Calculated properties

Calculations on HfZr3O8 [Amm2, No. 38] (-1.5% biaxial strain in the (010) plane) with PET-OMat-S (machine-learned potential) yield an energy relative to the unstrained structure of 4.505 meV/atom and a mean biaxial stress (tension positive) of -4.306 GPa. With r²SCANh, we obtain for hexagonal diamond Si [P63/mmc] a calculated minimum vertical band gap of 1.830 eV. Experiment gives Si (Fd-3m) a smallest direct gap of 3.4 eV (298 K, at Γ). Calculations on HfSiC2 [R3m, No. 160] (+0.5% uniaxial strain along [1-100]) with DFT-PBEsol (remark: doubtful) yield an orientationally averaged effective hole mass (harmonic average) of 1.107 m0. Calculations on CuAl5 [P-3m1] (-4.5% uniaxial strain along [0001], other dimensions held) with EAM (force field) yield a lowest ω_opt(Γ) (< 0 if imaginary) of 29.68 cm^-1. With DFT-PBEsol, we obtain for Rb2Au2Ti2PN3 [Fmm2, No. 42] (remark: doubtful) an electron band mass of 0.67 m0. With CHGNet 0.3.0 (machine-learned potential), we obtain for InGaO3 [R32, No. 155] (-2.25% biaxial strain in the (10-10) plane, other dimensions held) an energy relative to the unstrained structure of 13.25 meV/atom and a mean biaxial stress (tension positive) of -8.511 GPa. Calculations on InGa3Al4N8 [Cm, No. 8] with MACE-MPA-0 (machine-learned potential) yield a V/N of 11.7 Å³/atom. With DFT-r2SCAN, we obtain for NaCl-type GaTe a calculated E_g of 0.00 eV. In the lab, GaTe (monoclinic layered, C2/m) shows a band gap of 1.66 eV (photoluminescence). With DFT-PBE, we obtain for Ba2TiPbO6 [P4/mmm] (at 10 GPa) an a of 4.102 angstrom, a c lattice constant of 8.150 angstrom, a theoretical density of 7.578 g cm⁻³, an average distance from each atom to its closest neighbor of 2.158 angstrom, a minimum distance from Ti to its nearest neighbors of 1.897 angstrom and a d_max from Ti to its first coordination shell of 2.051 angstrom. Calculations on TiV4Si3 [I4/mcm, No. 140] (+2.4% biaxial strain in the (001) plane) with DFT-r2SCAN yield an a of 9.736 angstrom, a c lattice constant of 4.622 angstrom, a theoretical density of 5.093 g cm⁻³, an average distance from each atom to its closest neighbor of 2.475 angstrom, a minimum distance from Si to its nearest neighbors of 2.311 angstrom and a d_max from Si to its first coordination shell of 2.728 angstrom. Calculations on B2 YRh (at 4 GPa) with DFT (LDA) (remark: without LO-TO splitting) yield a highest-frequency Γ mode without LO–TO splitting of 157 cm^-1. Calculations on CuAu-ordered Ga2SbAs [P-4m2] (+1.6% biaxial strain in the (100) plane, other dimensions held) with PET-OMat-S (machine-learned potential) yield a lowest ω_opt(Γ) (< 0 if imaginary) of 66.47 cm^-1. With DFT-PBE, we obtain for CdHgIn2Al2O8 [Pm] (-1.6% biaxial strain in the (001) plane) a V/N of 12.6 Å³/atom. With PBE+D3(BJ), we obtain for I-AuBr (remark: doubtful) a c lattice constant of 9.139 angstrom, an average distance from each atom to its closest neighbor of 2.453 angstrom, a minimum distance from Au to its nearest neighbors of 2.453 angstrom and a d_max from Au to its first coordination shell of 2.453 angstrom. Experiment gives it a = 6.94, c = 9.252 Å (diffraction). Calculations on Pb2TeS [R-3m, No. 166] (-1.5% biaxial strain in the (0001) plane) with DFT-r2SCAN yield a lowest ω_opt(Γ) (< 0 if imaginary) of 24.82 cm^-1. With DFT-r2SCAN, we obtain for LiAgAu2Cl8 [P-1] an electron band mass of 1.08 m0. With PET-OMAD-S (machine-learned potential), we obtain for GaAl2N3 [P3m1, No. 156] (+1% biaxial strain in the (0001) plane) an energy relative to the unstrained structure of 2.844 meV/atom and a mean biaxial stress (tension positive) of 4.155 GPa. Calculations on MgPbSSe [R3m, No. 160] with DFT-PBE yield an orientationally averaged effective hole mass (harmonic average) of 0.297 m0. Calculations on Hf4TiCN4 [R3m, No. 160] (-4.5% biaxial strain in the (10-10) plane) with DFT-PBE yield a V/N of 10.8 Å³/atom. With DFT-PBEsol, we obtain for ScIn3Al2N6 [Cm, No. 8] a calculated minimum vertical band gap of 1.125 eV. Calculations on Sb2SSeI2 [Pmn21, No. 31] (-1.2% uniaxial strain along [010]) with PBE+D3(BJ) yield an electron band mass of 0.32 m0. Calculations on W3ReS8 [P-6m2] (at 1.5 GPa) with DFT-PBE yield a D(E) averaged from about 0.4 eV below to about 0.4 eV above E_F of 0.247 states/eV per atom. Calculations on YSc2InN4 [Pmm2] (+0.8% biaxial strain in the (001) plane) with HSEsol yield a calculated minimum vertical band gap of 1.762 eV. Calculations on Sr2CuO3 [Immm, No. 71] with DFT-PBE yield a D(E) averaged from about 0.2 eV below to about 0.2 eV above E_F of 0.124 states/eV per atom.